Computed values

Q: What does DFT (LDA) give for Cu1 Mg2 Pt3 Zn6 (Imm2, #44) (remark: doubtful: it includes the strain energy of another functional's geometry)?
A: The energy of formation is -0.38 eV per atom.

Task: estimate the DFT-r2SCAN result for Br6 Ca1 Cs1 Sb1 (P312, #149).
Answer: energy of formation -1.67 eV per atom

Task: estimate the r2SCAN+SOC result for Mg3 Pt1 Zn2 (P4/mmm, #123).
Answer: energy of formation -0.35 eV per atom

Q: What does DFT-HSE06 give for RePt5 (Cmmm)?
A: The energy of formation is -0.05 eV per atom.

Task: estimate the DFT (LDA) result for Pb1 S3 Se2 Zn4 (C2/m, #12) (remark: doubtful: it includes the strain energy of another functional's geometry).
Answer: energy of formation -0.53 eV per atom

Task: estimate the DFT-PBEsol result for Al3 As1 B1 P1 Sb2 (Amm2, #38).
Answer: energy of formation 0.04 eV per atom

Task: estimate the rMS-RPBEl result for Nb2Mo2SSe7 (P3m1) (remark: doubtful: it includes the strain energy of another functional's geometry).
Answer: energy of formation -0.68 eV per atom

Q: What does r2SCAN+rVV10 give for indium vanadate (Cmcm, #63) (remark: doubtful: it includes the strain energy of another functional's geometry)?
A: The energy of formation is -2.31 eV per atom.

Q: What does DFT-PBEsol give for Al1 Cu1 Ir2 (P4/mmm, #123)?
A: The energy of formation is -0.35 eV per atom.

Task: estimate the DFT-HSE06 result for Cu4 S4 Zr1 (I-42m, #121).
Answer: energy of formation -0.76 eV per atom

Q: What does DFT-r2SCAN give for Cu2 Nb1 Ni1 (Pmmn, #59)?
A: The energy of formation is -0.04 eV per atom.

Q: What does rVV10 give for Br6 Lu1 Sb1 (C2, #5)?
A: The energy of formation is -1.50 eV per atom.

Q: What does r2SCAN+rVV10+SOC give for Nb8TeS3 (I4mm)?
A: The energy of formation is -0.70 eV per atom.

Task: estimate the r2SCAN+SOC result for Ge1 Li2 S4 Zn1 (I-42m, #121).
Answer: energy of formation -1.04 eV per atom

Q: What does DFT-PBEsol give for β′-TiCu4?
A: The energy of formation is -0.10 eV per atom.
Experiment gives TiCu4 (Pnma) a formation enthalpy of -27.65 kJ/mol (calorimetry).

Task: estimate the r2SCAN+SOC result for Ga1 Hf3 In2 Ru6 (Immm, #71).
Answer: energy of formation -0.54 eV per atom

Task: estimate the DFT-r2SCAN result for Al3 Nb2 Pt1 (P63/mmc, #194).
Answer: energy of formation -0.77 eV per atom

Q: What does DFT-r2SCAN give for Fe1 La1 O9 Ru2 Sr2 (P-3m1, #164)?
A: The energy of formation is -2.29 eV per atom.

Q: What does r2SCAN+rVV10 give for Fe6BSi2 (P-62m)?
A: The energy of formation is -0.28 eV per atom.

Task: estimate the SevenNet-l3i5 (machine-learned potential) result for Lu1 Mg1 Ni2 P2 (P-3m1, #164).
Answer: energy of formation -0.92 eV per atom

Task: estimate the DFT-HSE06 result for Al1 As2 N1 Sb2 (P3m1, #156).
Answer: energy of formation 0.32 eV per atom

Task: estimate the PET-OMat-S (machine-learned potential) result for Hg2 Pb2 Te7 Zn3 (R3m, #160).
Answer: energy of formation -0.28 eV per atom

Task: estimate the r2SCAN+SOC result for C1 Hf2 N2 Nb2 (Imm2, #44).
Answer: energy of formation -1.19 eV per atom

Task: estimate the PET-MAD-S 1.6 (machine-learned potential) result for C3 Si2 Ti1 (P63mc, #186).
Answer: energy of formation -0.26 eV per atom

Q: What does SCAN give for In2 Zr1 (Fddd, #70)?
A: The energy of formation is -0.23 eV per atom.
As measured, In2 Zr1 (I41/amd) has a formation enthalpy of -114.6 kJ/mol (298 K, drop solution calorimetry in liquid aluminium).

Task: estimate the PET-OMat-S (machine-learned potential) result for S2 Sn1 Te2 Ti1 (C2, #5).
Answer: energy of formation -0.49 eV per atom

Task: estimate the DFT-HSE06 result for As1 Bi1 Ga1 In1 (P3m1, #156) (remark: doubtful: it includes the strain energy of another functional's geometry).
Answer: energy of formation -0.18 eV per atom

Task: estimate the DFT-r2SCAN result for Pb2 S3 Sn2 Te1 (Cm, #8).
Answer: energy of formation -0.49 eV per atom

Q: What does DFT (LDA) give for Ag2 Cl6 Zr1 (R-3, #148) (remark: doubtful: it includes the strain energy of another functional's geometry)?
A: The energy of formation is -1.33 eV per atom.

Task: estimate the BEEF-vdW result for Ir1 Ti2 (I4/mmm, #139).
Answer: energy of formation -0.71 eV per atom

Task: estimate the DFT-r2SCAN result for Cu1 Hf1 Pd1 Rh1 (Pmmm, #47).
Answer: energy of formation -0.71 eV per atom

Q: What does DFT-HSE06 give for MgMoRh2 (P4/mmm) (remark: doubtful: it includes the strain energy of another functional's geometry)?
A: The energy of formation is -0.39 eV per atom.